First-principles data

Y₄InN₅ in Immm by PET-OMat-S (machine-learned potential) -> K_0 149 GPa
W₃Ag in P2/m by PET-OMAD-S (machine-learned potential) -> K_0 254 GPa
NaAgNb₂O₆ in R3 by SevenNet-l3i5 (machine-learned potential) -> K_0 105 GPa
Ag3SBr in R3 by GGA-PBEsol -> K_0 58 GPa
wurtzite CdSe in P6₃mc by Stillinger-Weber (force field) -> K_0 54 GPa; vs experiment: bulk modulus 53.4 GPa
PbSi₅N₈ in Pm by GFN1-xTB (tight binding) -> K_0 145 GPa
Fe₄CoPtNi₂ in P4/mmm by EAM (force field) -> K_0 156 GPa
Ti₃VSi₄ in Pmmm by MACE-MPA-0 (machine-learned potential) -> K_0 138 GPa
SrPbHf2O6 in P4/mmm by GGA-PBEsol -> K_0 173 GPa
SiC in P3m1 by GFN1-xTB (tight binding) -> K_0 204 GPa; vs experiment: SiC (phase not stated): bulk modulus 226 GPa (ceramic, ultrasonic pulse-echo)
BiNbBr₈ in C2/m by PET-OMat-S+D3(BJ) (machine-learned potential) -> K_0 12 GPa
MgGeN2 in R-3m by GGA-PBEsol -> K_0 200 GPa
Co₂FeIn in P4/mmm by MACE-MPA-0 (machine-learned potential) -> K_0 146 GPa
Zn₂SnGeO₆ in R3 by rigid-ion Morse (force field) -> K_0 210 GPa
fluorite-type LuH2 in Fm-3m by GGA-PBE -> K_0 92 GPa
LaO in Fm3̄m, in the CeO lattice by GGA-PBEsol -> K_0 222 GPa
Ga₂AlP₃ in I4̄m2, in the Ga₂AlAs₃ lattice by PET-MAD-S 1.6 (machine-learned potential) -> K_0 49 GPa
Cd₂MgSe₃ in P3m1 by LDA -> K_0 59 GPa
WZ AlAs by GGA-PBEsol -> K_0 72 GPa; vs experiment: AlAs (zincblende, F-43m): bulk modulus 74.4 GPa
BaSrZr₂O₆ in Fm3̄m by rigid-ion Morse (force field) -> K_0 181 GPa
Ti₂Si₃C₅ in R3m by SevenNet-l3i5+D3(BJ) (machine-learned potential) -> K_0 163 GPa
MnFePt₆ in P4/mmm by PET-OMat-S (machine-learned potential) -> K_0 196 GPa
SnSSe in R3m by PET-OMat-S (machine-learned potential) -> K_0 35 GPa
FeCoNi₂ in Pmma by PET-OMat-S (machine-learned potential) -> K_0 180 GPa
Ga7AlN3As5 in Cm by MACE-MPA-0 (machine-learned potential) -> K_0 70 GPa
TiTaMoCo₉ in P4mm by EAM (force field) -> K_0 174 GPa
LaSc₂S₄I in P4/mmm by r²SCAN -> K_0 54 GPa
Sn in Fd-3m, at 8 GPa by GGA-PBE -> K_0 68 GPa; vs experiment: Sn (diamond cubic (alpha), Fd-3m) at ambient pressure: bulk modulus 43 GPa
In₃AlAs₄ in P3m1 by GGA-PBEsol -> K_0 57 GPa
HfMoN₂ in P6̄m2 by WC -> K_0 258 GPa
Ba₂OsAlS₆ in Fm3̄m by r²SCAN -> K_0 83 GPa
AlV₃O₆ in Pm by SevenNet-l3i5 (machine-learned potential) (remark: doubtful: it relaxed to a cell whose proportions differ from the given one's by over 8%) -> K_0 160 GPa